Crystal; Space group; Theory; Result; measured
KSrAg₂Te₄; Cc, #9; hybrid DFT (HSE06); "theoretical direct gap Eg^dir 0.13 eV; mass density 5.77 g/cc; decomposition energy (negative if stable) -9 meV per atom"; -
Ba₂CdTeO₆; R3̄, #148; hybrid DFT (HSE06); theoretical direct gap Eg^dir 2.92 eV; Ba2CdTeO6 (I4/m): band gap = 3.3 eV (powder, diffuse reflectance)
Rb₅AsS₄Br₂; Amm2, #38; hybrid DFT (HSE06); theoretical direct gap Eg^dir 3.44 eV; -
Sr₄Bi₂O; I4mm, #107; hybrid DFT (HSE06); theoretical direct gap Eg^dir 1.62 eV; -
Zn2TeO5; P21; hybrid DFT (HSE06); theoretical direct gap Eg^dir 2.93 eV; -
Na₂AsTe₃; P2₁/c, #14; hybrid DFT (HSE06); theoretical direct gap Eg^dir 1.41 eV; -
MgCrVO4; Imma; hybrid DFT (HSE06); "theoretical direct gap Eg^dir 2.81 eV; mass density 4.34 g/cc; decomposition energy (negative if stable) 3 meV per atom"; -
BaCa₂O₃; P3̄m1, #164; hybrid DFT (HSE06); "theoretical direct gap Eg^dir 4.07 eV; bandgap calculated with spin–orbit coupling (SOC) 3.85 eV"; -
Gd₂Sn₂O₇; Fd3̄m, #227; hybrid DFT (HSE06); theoretical direct gap Eg^dir 4.53 eV; band gap = 4.9 eV (experimental value quoted from Pei et al.)
P₂Te₃; R3̄m, #166; hybrid DFT (HSE06); theoretical direct gap Eg^dir 0.36 eV; -
Ag₂S; Cmcm, #63; hybrid DFT (HSE06); theoretical direct gap Eg^dir 2.24 eV; Ag2S (P21/c): band gap = 0.9 eV (300 K)
CoAl₂O₄ spinel; -; hybrid DFT (HSE06); "theoretical direct gap Eg^dir 5.20 eV; mass density 4.43 g/cc; decomposition energy (negative if stable) -60 meV per atom"; "density = 4370 kg/m³ (291 K); CoAl2O4 (Fd-3m): band gap = 3.9 eV (powder, nanostructure, diffuse reflectance)"